Compound  Symmetry  Case  expt.  Method  Remark  Highest-frequency Γ mode without LO–TO splitting [cm^-1]
SrSiSb  R3  -  -  PET-OMAD-S (machine-learned potential)  without LO-TO splitting  399
GeSiS$_{4}$  I$\bar{4}$  ε_[001] = +3%, uniaxial  -  PET-OMat-S (machine-learned potential)  without LO-TO splitting  503
potassium copper hydride KCuH$_{3}$  Pm$\bar{3}$m  -  -  DFT (LDA)  without LO-TO splitting  1063
ScNbCl8  P2  -  -  SevenNet-l3i5+D3(BJ) (machine-learned potential)  without LO-TO splitting  406
PbHgSe2  R-3m  -  -  DFT-PBE  without LO-TO splitting  132
ZrSnS4  -  sheet, +2% uniaxial strain in its plane, at right angles to a shortest lattice vector  -  DFT-PBEsol  without LO-TO splitting  345
B1 aluminium nitride  -  -  AlN (F-43m): highest zone-centre phonon 646 cm⁻¹ (film, infrared spectroscopic ellipsometry)  DFT (r2SCAN)  without LO-TO splitting  475
silver palladium bromide Ag$_{2}$PdBr$_{4}$  P4/mmm  cell parameters taken from K$_{2}$PdBr$_{4}$  -  DFT-PBEsol  without LO-TO splitting  257
AsBrCd2  P3m1  -  -  AM05  without LO-TO splitting  217
yttrium niobium selenide YNbSe$_{4}$  P$\bar{6}$m2  -  -  optB88-vdW  without LO-TO splitting  243
Cu$_{2}$TeSe  P$\bar{6}$m2  (0001) in-plane biaxial strain of -2%  -  MACE-MPA-0 (machine-learned potential)  doubtful: it relaxed to a cell whose proportions differ from the given one's by over 8%; without LO-TO splitting  139
magnesium cadmium zinc selenide MgCdZnSe$_{3}$  P3m1  cell parameters taken from MgCdZnS$_{3}$  -  DFT-PBE  without LO-TO splitting  355
TiRu3Al2  P-3m1  -  -  PET-OMat-S (machine-learned potential)  without LO-TO splitting  317
niobium sulfide Nb$_{2}$S$_{5}$  I4/mmm  -  -  GFN1-xTB (tight binding)  without LO-TO splitting  483
Ag2AlGaSe4  I-4  -  -  DFT-PBE  without LO-TO splitting  329
rock-salt TiC  Fm-3m  +3% biaxial strain in the (111) plane, other dimensions held  -  MEAM (force field)  without LO-TO splitting  697
MoSTe  -  freestanding sheet, both in-plane lattice constants changed by -1%  -  Stillinger-Weber (force field)  without LO-TO splitting  486
chalcopyrite silver aluminum diselenide  -  (100) in-plane biaxial strain of -1.5%  -  PET-OMAD-S+D3(BJ) (machine-learned potential)  without LO-TO splitting  369
α-titanium  P6$_{3}$/mmc  -  -  DFT-PBE  without LO-TO splitting  179
gallium aluminum nitride Ga$_{3}$AlN$_{4}$  P3m1  -  -  DFT-PBEsol  without LO-TO splitting  757
lithium metagermanate  Cmc2$_{1}$  (010) in-plane biaxial strain of -0.5%  -  DFT (r2SCAN)  without LO-TO splitting  813
SnPBr  P3m1  under 2 GPa pressure  -  r2SCAN+rVV10  without LO-TO splitting  326
intermetallic BaRhAgIn$_{2}$  I4mm  -  -  SevenNet-0 (machine-learned potential)  doubtful: it relaxed to a cell whose proportions differ from the given one's by over 8%; without LO-TO splitting  170
cubic potassium tantalum oxide  -  ε_[111] = -1.5%, uniaxial  unstrained KTaO3 (Pm-3m): highest zone-centre phonon 546 cm⁻¹ (single crystal, 300 K, hyper-Raman scattering)  DFT (r2SCAN)  without LO-TO splitting  544